DFT results

Crystal & Space group & System & Theory & Remark & Result & lab value \\
\hline
Nb5 Ni1 Pt1 Ti1 & #25 & - & SevenNet-0 (machine-learned potential) & - & lowest optical phonon at the zone centre (negative if imaginary) 82.60 cm⁻¹ & - \\
Al3 Ir2 Rh1 Zr3 & #189 & - & r2SCAN+SOC & - & calculated band gap 0.0 eV & - \\
GeSiO3 & P2/c & on the lattice of SnSiO3 & r2SCAN & - & lowest optical phonon at the zone centre (negative if imaginary) 41.77 cm⁻¹ & - \\
Cd3 Hg1 Te8 Zn4 & #160 & - & MACE-MPA-0 (machine-learned potential) & - & volume 33 Å³/atom & - \\
Ag4C4N4Te3S & Pm & +4.5% biaxial strain in the (001) plane & evGW0@r2SCAN & doubtful & extinction coefficient at 589 nm 0.000 & - \\
Nb7 Pt1 & #139 & - & MACE-MPA-0 (machine-learned potential) & - & lowest optical phonon at the zone centre (negative if imaginary) 96.76 cm⁻¹ & - \\
Fe1 Ni6 W1 & #123 & under 2.5 GPa pressure & PET-OMat-S (machine-learned potential) & - & volume 11 Å³/atom & - \\
Hg5Cu3 & P4/mmm & - & MACE-MPA-0 (machine-learned potential) & - & volume 19 Å³/atom & - \\
Li3 S3 Te1 V1 & #160 & - & SevenNet-l3i5 (machine-learned potential) & - & shear modulus (Hill average) 6.83 GPa; Young's modulus (Hill average) 17.76 GPa; elastic constant C11 24.42 GPa; elastic constant C12 9.00 GPa; elastic constant C13 11.84 GPa; elastic constant C33 20.07 GPa & - \\
Ge1 Ni2 & #189 & - & r2SCAN & - & volume 12 Å³/atom & - \\
Ca1 Cr2 O8 Sr1 & #119 & - & r2SCAN & - & mean electron effective mass 1.41 m_e & - \\
Mn1 S4 Si1 Tl2 & #121 & lattice parameters set to Tl₂MnSiSe₄ values & WC & - & net magnetic moment 0.0 μB/atom & - \\
KNaTa2O6 & Amm2 & - & r2SCAN+rVV10 & - & mean electron effective mass 0.42 m_e & - \\
SnZnSSe & Pmmn & - & HSE06 & doubtful: it includes the strain energy of another functional's geometry & formation energy -0.4 eV/atom & - \\
Al7 Ca1 Mg1 Sr1 & #115 & - & r2SCAN & - & density 2.553 g/cm³; mean distance to the nearest neighbour 2.785 Å; lattice constant a 4.397 Å; lattice constant c 22.94 Å; mean distance from the Al site to its first shell of neighbours 2.686 Å & - \\
Au2 B2 S2 Se1 Te1 & #5 & - & HSE06 & - & formation energy 0.0 eV/atom & - \\
rhodochrosite (MnCO₃) & #167 & uniaxial strain ∥ [0001]: +2% & LDA & - & calculated smallest direct gap 2.094 eV & - \\
Bi1 In1 S2 & #166 & - & r2SCAN & - & volume 26 Å³/atom & - \\
Co2Pt2NiAl & C2/m & -3% uniaxial strain along [001] & PBEsol & - & net magnetic moment 0.6 μB/atom & - \\
Li1 O1 & #64 & - & r2SCAN & - & volume 8 Å³/atom & Li1 O1 (P63/mmc): volume 8.37 Å³/atom (diffraction) \\
Al2 Co3 Ti3 & #155 & lattice parameters set to Mo₃Co₃Al₂ values & r2SCAN & - & mean distance to the nearest neighbour 2.455 Å; mean distance from the Ti site to its 12 nearest neighbours 2.699 Å & - \\
Cd6 Mg1 S7 & #160 & ε_biax = +1.5% in the (0001) plane & r2SCAN & - & calculated band gap 1.7 eV & - \\
Li1 Pt2 Ti1 & #123 & - & RPA@r2SCAN & doubtful: it includes the strain energy of another functional's geometry & formation energy -0.8 eV/atom & - \\
Al1 Mn3 Nb2 & #65 & - & PET-OMat-S (machine-learned potential) & without LO-TO splitting & highest zone-center phonon frequency 346 cm-1 & - \\